First-principles data

When the half-Heusler TiIrAs(110) surface (space group F-43m) (4.2 Å film) is calculated with DFT-PBEsol, the E_surf is 1.92 J/m².
When a substitutional vanadium impurity at the Fe site (next to 4 Al and 4 Fe) in D03 Fe3Al (1 in 24) is calculated with MACE-MPA-0 (machine-learned potential), the substitutional energy is 0.30 eV.
We ran DFT-PBEsol on As at a substitutional site (As_V) in body-centered cubic V (1 in 32) and found that its mean density of states in a window of roughly ±0.4 eV centred on EF is 1.487 states/eV per atom.
We ran DFT-PBEsol on hexagonal La3NiAl3Ge2 (space group P-62m) and found that its ΔHf is -0.69 eV per atom.
We ran HSE12s on a sheet of TaNi2Te2 (space group Pnma) (1 layer) (remark: doubtful) and found that its work function φ is 4.59 eV.
We ran DFT-r2SCAN on the orthorhombic LaRh6In5(010) surface (space group Cmmm) (6.8 Å film) and found that its average nearest-neighbor distance is 2.771 Å, its slab thickness between the outermost nuclei is 4.958 Å and its min. internuclear distance is 2.709 Å.
Measurements on undoped LiNbO3 (R3c) find an optical gap of 3.81 eV (optical absorption). We ran DFT-PBEsol on a substitutional Ta impurity at the Li site (Ta_Li) in rhombohedral LiNbO3 (space group R3c) (1 in 14) (remark: doubtful: the moment doesn't fit the electron count, so bands are partly filled on this k-mesh) and found that its computed largest spacing between adjacent energy levels near the Fermi level is 3.099 eV and its computed highest occupied to lowest unoccupied eigenvalue gap is 0.000 eV.
We ran DFT-r2SCAN on neutral antisite Zr on the Cu sublattice (Zr_Cu) in tetragonal ZrCuAl2 (space group P4/mmm) (32-atom cell) and found that its mean density of states in a window of roughly ±0.4 eV centred on EF is 0.359 states/eV per atom.
We ran DFT-r2SCAN on a substitutional In impurity at the Sn site (In_Sn) in hexagonal SrCaPd4Sn2 (space group P-6m2) (1 in 8) and found that its a is 4.593 Å, its c-axis lattice parameter is 9.770 Å, its average nearest-neighbor distance at the 6-coordinate dopant site is 2.733 Å and its ΔV/V (per-atom volumes) is -0.212 %.
When the orthorhombic Ti3MoGa2(100) surface (space group Cmmm) (8.5 Å film) is calculated with TM, the work function φ is 4.54 eV.
When rhombohedral Zr2Nb2C3 (space group R-3m) is calculated with DFT-r2SCAN, the ΔHf is -0.74 eV per atom.
We ran DFT-PBEsol on the hexagonal Mg3BN3(0001) surface (space group P63/m) (8.9 Å film) and found that its E_surf is 0.78 J/m².
We ran DFT-PBEsol on a (110)-oriented film of Ti3Sn (about 10 Å thick) and found that its work function φ is 4.59 eV.
We ran DFT-r2SCAN on the orthorhombic MnCo2Ga8(110) surface (space group Cmmm) (12.8 Å film) (remark: doubtful: it includes the strain energy of another functional's geometry) and found that its E_surf is 1.26 J/m².
We ran DFT-HSE06 on a substitutional Si impurity at the Sb site (Si_Sb) (8-fold site) in monoclinic RbSb (space group P21/c) (1 in 16) and found that its substitutional energy is 1.59 eV.
We ran DFT (LDA) on a substitutional Pd impurity at the Co site (Pd_Co) in hexagonal Fe2Co (space group P-6m2) (1 in 18) and found that its mean density of states in a window of roughly ±0.4 eV centred on EF is 1.728 states/eV per atom, its degree of spin polarisation around EF is -14.02 %, its cell spin magnetic moment is 109.2 Bohr magnetons and its largest atomic spin magnetic moment is 2.339 Bohr magnetons.